r²SCAN+D3(BJ) predicts that Ge3TeS3Se2 [P3m1] has a mean atomic volume of 21.9 Å3/atom.
HSE06 predicts that Au3Cu2 [P-3m1, trigonal] (remark: doubtful: it includes the strain energy of another functional's geometry) has a formation enthalpy of 0.05 eV atom⁻¹.
BEEF-vdW gives CrPSe4 [C2/m, monoclinic] a net spin moment of 0.41 μB/atom.
PBEsol predicts that CrMnPt6 [P4/mmm] (-2% biaxial strain in the (110) plane) has a net spin moment of 0.83 μB/atom.
r²SCAN+rVV10 gives TaW3S8 [P-6m2] a mean atomic volume of 18.5 Å3/atom.
SevenNet-l3i5+D3(BJ) (machine-learned potential) predicts that F6S2SiZn3 [P-3m1, trigonal] has a mean atomic volume of 16.6 Å3/atom.
HSE06+D3(BJ) predicts that Se2Te4V3 [P3m1, trigonal] (on the lattice of Mo3Se2Te4) has a DOS near EF (about ±0.2 eV) of 0.089 states/eV per atom, a spin polarization around the Fermi energy of -49.69 % and a largest on-site spin moment of 1.437 μB.
MS1 gives AuH3K [I4/mmm, tetragonal] (remark: doubtful) an average electron effective mass of 0.29 m_0.
HSE06 predicts that Al2SSe2 [I41md] has a theoretical direct band gap of 3.606 eV and a reciprocal of the direction-averaged inverse hole effective mass of 0.523 m_0.
HSE06 gives GeHg2Te4 [I-4, tetragonal] (-2% biaxial strain in the (100) plane) a theoretical energy gap of 0.76 eV. When unstrained GeHg2Te4 (I-4) is measured, the band gap is 0.4 eV (polycrystal, Goldsmid-Sharp estimate from the measured Seebeck maximum).
r2SCAN gives Ag2AsK2PRb2 [P1, triclinic] (P1 order with 50% unlike pairs) a mean atomic volume of 30.5 Å3/atom.
PET-OMat-S (machine-learned potential) gives N5TiV2Zr2 [R3m, rhombohedral] (-0.75% uniaxial strain along [0001]) a mean atomic volume of 10.3 Å3/atom.
SevenNet-0 (machine-learned potential) gives AlCa4Ni4 [C2/m, monoclinic] (-0.75% biaxial strain in the (010) plane) an E_strain of 0.431 meV/atom and an average of the two in-plane principal stresses (tension taken as positive) of -0.455 GPa.
HSE06+D3 gives He [P6_3/mmc, hexagonal] (at 1.5 GPa) a theoretical energy gap of 20.70 eV.
r²SCAN+D3(BJ) predicts that AsGa4N2P [Pmm2, orthorhombic] has a R(589 nm) of 28.73 %, a refractive index at 589 nm of 3.100, a 589 nm extinction coefficient of 0.767, a refractive index at 193 nm of 1.759 and a 193 nm extinction coefficient of 1.758.
r²SCAN+D3(BJ)-ATM predicts that AlNb2Ru4Ti [R-3m, rhombohedral] has a mean atomic volume of 14.7 Å3/atom.
LDA predicts that Cd2GaNaO4 [I-42m, tetragonal] has a mean atomic volume of 14.1 Å3/atom.
HSE06 gives Ge4Rh [P3_121, trigonal] a formation enthalpy of -0.24 eV atom⁻¹.
PET-OMat-S (machine-learned potential) predicts that NbO [P4/nmm, tetragonal] has a mean atomic volume of 11.8 Å3/atom. Experimentally, NbO (Pm-3m) has a volume of 12.44 Å³/atom (diffraction).
vdW-DF2 predicts that BeCo2Si [P4/mmm, tetragonal] has a softest optical mode frequency at q = 0 (negative if unstable) of 163.4 cm⁻¹.
HSE06 gives Zr3GeAs [Cmcm] a theoretical energy gap of 0.00 eV.
HSE06+D3 gives Sb2Se2Te [R-3m, rhombohedral] a mean atomic volume of 28.7 Å3/atom. When Sb2Se2Te (R3m) is measured, the volume is 28.79 Å³/atom (diffraction).
LDA predicts that Co7Mo [P-6m2, hexagonal] has an orbital magnetic moment of the most magnetic element of 0.038 μB, a VRH Poisson's ratio of 0.290, a longitudinal wave velocity of the polycrystalline aggregate of 6.798 km s⁻¹, a polycrystalline shear wave velocity of 3.698 km s⁻¹ and a ΘD (elastic) of 562.7 K.
PBEsol predicts that CoFe4Ni3 [P4mm, tetragonal] (+2% biaxial strain in the (100) plane) has a DOS near EF (about ±0.2 eV) of 1.015 states/eV per atom, a spin polarization around the Fermi energy of -48.55 %, a largest on-site spin moment of 2.524 μB, an E_strain of 10.44 meV/atom and an average of the two in-plane principal stresses (tension taken as positive) of 7.944 GPa.